formula  symmetry  case  method  remark  result  observed
RhNb  P4/mmm  shear strain of +2.4% between the [100] and [001] directions  r²SCAN  -  electronic density of states near the Fermi level (within about 0.2 eV) 0.788 states/eV per atom; Fermi-surface average of v_F 6.280 10⁵ m/s; ΔE vs. the undeformed cell 2.979 meV/atom; shear stress component 2.540 GPa  -
K₂NaCl₃  I4/mmm  -  PBEsol  -  ε(0) 11.7  -
NbRh3  Pm-3m  +3% biaxial strain in the (110) plane, other dimensions held  PBEsol  -  electronic density of states near the Fermi level (within about 0.2 eV) 0.618 states/eV per atom; Fermi-surface average of v_F 4.864 10⁵ m/s; ΔE vs. the undeformed cell 50.04 meV/atom; half-trace of the in-plane stress tensor (compression negative) 17.37 GPa  -
Mn3Si  Pm-3m  -  AM05  -  theoretical bandgap energy 0.00 eV  Mn3Si (Fm-3m): band gap = 0 eV (metallic, no gap)
ordered Mg₀.₅Zn₀.₅Te  P4̄m2  (100) in-plane biaxial strain of +1.5%, no out-of-plane cell relaxation  PET-OMat-S (machine-learned potential)  -  ΔE vs. the undeformed cell 3.986 meV/atom; half-trace of the in-plane stress tensor (compression negative) 1.261 GPa  -
In₂BaSb  P4mm  -  AM05  -  enthalpy of formation -0.50 eV per atom  -
Pb₂GeO₄  P1  -  rVV10  -  hole effective mass m_h* harmonically averaged over directions 1.632 m_e; G_H 21.42 GPa; Hill-averaged Young's modulus 52.85 GPa; Poisson's ratio (Voigt–Reuss–Hill average) 0.234; polycrystalline longitudinal sound velocity 2.824 km s⁻¹  -
Au₂CaGe₂  I4/mmm  -  LDA  -  volume 19.6 Å³/atom  volume = 20.08 Å³/atom (diffraction)
Pt₂Ru  I4/mmm  -  r²SCAN  -  electronic density of states near the Fermi level (within about 0.2 eV) 0.929 states/eV per atom; Fermi-surface average of v_F 3.888 10⁵ m/s  -
β-Ge₃N₄  -  -  HSE06  -  theoretical bandgap energy 3.76 eV  -
ordered Cd₀.₂₅Hg₀.₇₅Te  I4̄2m  shear strain of +2.25% between the [001] and [110] directions  PET-OMat-S (machine-learned potential)  without LO-TO splitting  highest phonon wavenumber at q = 0 (without LO–TO splitting) 136 cm^-1  -
zinc-blende GeC  F-43m  -  HSE06  doubtful: it includes the strain energy of another functional's geometry  ΔH_mix from the Fd3̄m end members Ge and C 353.8 meV/atom  -
KRb₂TeH  P4/mmm  -  r²SCAN  -  hole effective mass m_h* harmonically averaged over directions 0.842 m_e  -
ordered Cd₀.₂₅Zn₀.₇₅O  P4̄m2  -  rev-vdW-DF2  -  enthalpy of formation -1.45 eV per atom  -
ordered Mg₀.₅Cd₀.₂₅Zn₀.₂₅Te  P4̄m2  (110) in-plane biaxial strain of +3%, no out-of-plane cell relaxation  N12-SX  -  theoretical bandgap energy 2.15 eV  -
CuBa₂O₃  Immm  -  r²SCAN  -  D_calc 6.278 g/cm³; average nearest-neighbor distance 2.200 Å; a 3.798 Å; b lattice parameter 4.116 Å; ⟨d⟩ from the Ba site to its 7 NNs 2.755 Å  -
PdTi₄  I4/mmm  -  optB86b-vdW  -  electronic density of states near the Fermi level (within about 0.2 eV) 1.391 states/eV per atom  -
LiH  R3m  (0001) in-plane biaxial strain of -4.5%  r2SCAN+D4  -  volume 7.3 Å³/atom  unstrained LiH (Fm-3m): volume = 8.16 Å³/atom (diffraction)
AuAsO₄  C2/c  -  HSE06  -  theoretical bandgap energy 3.69 eV  -
Ag₂IrMg₆  P3̄m1  keeping the Mg₆IrRh₂ lattice  HSE06  -  theoretical bandgap energy 0.00 eV  -
ordered Al₀.₅In₀.₅P₀.₅As₀.₂₅Sb₀.₂₅  P1  -  PBEsol  doubtful  average high-frequency dielectric constant 11.49; long-wavelength index of refraction (isotropic average) 3.390  -
VHgBr4  C2/m  -  HSE06+D3(BJ)  not the ground state; without LO-TO splitting  highest phonon wavenumber at q = 0 (without LO–TO splitting) 237 cm^-1  -
Al₄Ti₂Sc  I4/mmm  -  HSE06  -  enthalpy of formation -0.46 eV per atom  -
ordered In₀.₂₅Ga₀.₂₅Al₀.₅P  P4̄m2  -  PBEsol  without LO-TO splitting  highest phonon wavenumber at q = 0 (without LO–TO splitting) 451 cm^-1  -
InCu₄Lu  F4̄3m  (001) in-plane biaxial strain of +1.2%  HSE06  -  volume 15.7 Å³/atom  -
LiCl  P6₃/mmc  -  r²SCAN  -  theoretical bandgap energy 6.30 eV  LiCl (rock salt, Fm-3m): band gap = 9.4 eV (mostly low-temperature values)
In₂ScYN₄  R3̄m  -  MACE-MPA-0 (machine-learned potential)  -  volume 13.1 Å³/atom  -
TiW₂SiC₄  P3m1  (0001) in-plane biaxial strain of +2%, no out-of-plane cell relaxation  r²SCAN  -  average nearest-neighbor distance 1.978 Å; shortest W nearest-neighbour distance 1.979 Å; maximum first-shell W–neighbour separation r_max 2.078 Å  -
Sn₂ZrSiO₈  Cmm2  -  PBEsol  -  volume 11.2 Å³/atom  -
AgV₅  Cmmm  -  r²SCAN  without LO-TO splitting  highest phonon wavenumber at q = 0 (without LO–TO splitting) 297 cm^-1  -
rock-salt BaO  -  -  r²SCAN  -  G_H 37.30 GPa; Hill-averaged Young's modulus 96.18 GPa; elastic stiffness constant C11 132.1 GPa; elastic stiffness constant C12 48.01 GPa; elastic stiffness constant C44 34.44 GPa; Poisson's ratio (Voigt–Reuss–Hill average) 0.289  shear modulus = 36 GPa (298 K), C11 = 126.14 GPa (rock salt, 298 K), C12 = 50.03 GPa (rock salt, 298 K), C44 = 35.5 GPa (single crystal, 293 K, ultrasonic), Poisson's ratio = 0.287 (rock salt, 296 K, adiabatic, Hill average of single-crystal constants, ultrasonic pulse)
Sr3STe2  I4/mmm  -  HSE06  -  theoretical bandgap energy 2.53 eV  -